Computed values

r2SCAN+DMFT at 600 K with J = 0.55 eV and a fixed double counting, paramagnetic run on Mn₂GaC MAX phase [P6₃/mmc], j: 0.55, double counting: fixed, bands: r2scan, kelvin: 600 finished: band gap of the paramagnetic state from DMFT = 0.0 eV, largest PM-state long-lived site magnetic moment along one axis calculated with DMFT = 0.91 μ_B, maximum instantaneous local moment along a single axis (DMFT) = 2.05 μ_B
r2SCAN+U run on MnFe₆In₄TiO₁₈ [P2₁2₁2] finished: magnetization allowing for noncollinear spins = 0.09 T, stabilisation of the most favourable collinear or non-collinear magnetic structure with respect to FM = 195 meV per magnetic atom
r2SCAN meta-GGA run on Cr23C6-type Co₂₀Al₃B₆ finished: heat of formation = -0.20 eV atom⁻¹
r2SCAN meta-GGA run on awaruite (FeNi₃) finished: largest atom-resolved magnetic moment = 3.19 μ_B, saturation magnetic polarisation Js = 1.43 T, modulus of the electron spin polarization P(EF) = 58 %, E(lowest non-FM order) − E(FM) = 111 meV per magnetic atom [observed: ordered moment 2.97 μB (for Fe, neutron diffraction), saturation magnetisation 1.265 T (300 K)]
r2SCAN meta-GGA run on ordered Ba₀.₇₅Ca₀.₂₅O [Amm2] finished: V/N = 20.1 Å^3/atom
HSE06 hybrid DFT run on bismuth niobium rhenium oxide (BiNbReO₆) [Pc] finished: computed energy band gap = 1.85 eV
r2SCAN+rVV10 run on cesium bismuth telluride (CsBiTe₂) [R-3m] finished: shear modulus G = 16 GPa, tensile modulus = 40 GPa
r2SCAN+rVV10 run on ordered In₀.₅Ga₀.₅Se [Pm] (remark: the crystal is unstable) finished: decomposition energy for Se(s) loss = 1.25 eV per Se atom